Simulation summary

According to MACE-MPA-0 (machine-learned potential), AlCo3SiY (No. 191) has an average volume per atom of 14.3 Å³ per atom.
At the MACE-MPA-0+D3(BJ) (machine-learned potential) level, STeW (No. 187) (+1.2% uniaxial strain along [11-20]) shows an average volume per atom of 21.2 Å³ per atom.
According to PBEsol, Ga3N2As (P3m1) has an average volume per atom of 14.7 Å³ per atom.
At the PBEsol level, Bi3O6Sc (No. 156) shows an average volume per atom of 14.1 Å³ per atom.
At the PET-OMat-S (machine-learned potential) level, Cd2SnSe2Te (P3m1) (at 3 GPa) shows an average volume per atom of 25.3 Å³ per atom.
At the PBE level, pyrochlore Gd2O7Sn2 (-4.5% biaxial strain in the (001) plane) shows an average volume per atom of 12.7 Å³ per atom.
According to PBE, Al2GaInO6 (No. 146) (-3% biaxial strain in the (10-10) plane) has an average volume per atom of 9.8 Å³ per atom.
At the PBE level, ordered Al0.75Ga0.25As (No. 215) shows an average volume per atom of 23.7 Å³ per atom.
According to PET-MAD-S 1.6+D3(BJ) (machine-learned potential), MoSe3TeW (No. 156) (-1% biaxial strain in the (0001) plane) has an average volume per atom of 21.5 Å³ per atom.
According to PBE, ordered Sn0.5Si0.5C (No. 186) has an average volume per atom of 13.3 Å³ per atom.
According to r2SCAN+D3(BJ)-ATM, CdMg2Se5Zn2 (No. 44) has an average volume per atom of 25.0 Å³ per atom.
At the MACE-MPA-0+D3(BJ) (machine-learned potential) level, GaIn2O6Sc (No. 146) (-2.4% uniaxial strain along [11-20]) shows an average volume per atom of 11.8 Å³ per atom.
At the PBE level, FeNNi (No. 123) (+0.5% biaxial strain in the (001) plane) shows an average volume per atom of 9.8 Å³ per atom.
According to LDA, Ag3Cl4Cu (No. 166) has an average volume per atom of 18.3 Å³ per atom.
According to GFN1-xTB (tight binding), CGeSi14 (No. 156) has an average volume per atom of 20.7 Å³ per atom.
According to PBE, FeGa2Al4 (Cmcm) has an average volume per atom of 15.4 Å³ per atom.
At the PBE level, Ge5Sn (No. 156) shows an average volume per atom of 26.0 Å³ per atom.
According to PBE+U, AgCoGe2O6 (No. 15) has an average volume per atom of 12.4 Å³ per atom.
According to PBEsol, CdSSeZn (No. 25) (at 1 GPa) has an average volume per atom of 23.1 Å³ per atom.
At the r2SCAN level, MoW2S9 (Cmmm) (at 1 GPa) shows an average volume per atom of 27.3 Å³ per atom.
According to PBEsol, PbZnSeTe (R3m) has an average volume per atom of 25.3 Å³ per atom.
According to MACE-MPA-0 (machine-learned potential), MgCdZn2O4 (Cm) has an average volume per atom of 13.4 Å³ per atom.
In the lab, unstrained Ag2S (P21/c) shows a volume of 18.90 Å³/atom (diffraction). At the PBEsol level, Ag2S (Cmcm) (-0.8% biaxial strain in the (001) plane) shows an average volume per atom of 19.3 Å³ per atom.
According to MACE-MPA-0 (machine-learned potential), Al8Cu3Ir (No. 21) (+1% biaxial strain in the (001) plane) has an average volume per atom of 15.4 Å³ per atom.